Computed values

crystal; space group; method; theoretical band gap [eV]; experiment
ScInS3; Fddd; DFT-HSE06; 2.4; -
CdCu2SiTe4; #121; B3LYP; 1.4; -
CrInO6Te; #163; DFT-HSE06; 3.0; -
γ-S3O9; Pna21; r2SCAN+rVV10; 6.1; -
MgVO3; Cmcm; DFT-HSE06; 4.2; -
C2KO6Sc; #148; DFT-HSE06; 5.8; -
double perovskite tricalcium tungstate; -; r2SCANh; 4.5; band gap = 3.6 eV (powder, diffuse reflectance)
Al3Mn; #139; revTPSS; 0.0; Al3Mn (phase not stated): band gap = 0 eV (metallic, no gap)
thortveitite-type In2Ge2O7; C2/m; DFT-HSE06; 3.9; band gap = 4.43 eV
K3Nb2O8Sc; #164; DFT-HSE06; 5.6; -
stannite-type CZGeS; -; r2SCANh; 1.5; band gap = 2.25 eV (stannite, 300 K, direct)
BiRbS4Si; #14; DFT-HSE06; 2.8; -
O8Sr2Ti3; #65; DFT-HSE06; 3.0; -
Mg2GaPN4; Pmn21; DFT-r2SCAN; 3.1; -
Sc3ZrN3; C2/m; DFT-r2SCAN; 0.0; -
K2PdF5; P4/mmm; DFT-r2SCAN; 1.1; -
Bi2MnO6Sc; #15; DFT-HSE06; 3.4; -
PbSe2Tl; #59; DFT-HSE06; 0.0; -
In2TeS4; I4/m; evGW0; 2.8; -
AgCu2Se4Ta; #111; DFT-HSE06; 2.3; -
LaOSn; #129; DFT-HSE06; 0.0; -
SSeSi; #14; DFT-HSE06; 3.7; -
LiMgO6WY; #4; DFT-HSE06; 5.2; -
AuSnTe; #29; optB86b-vdW; 0.0; -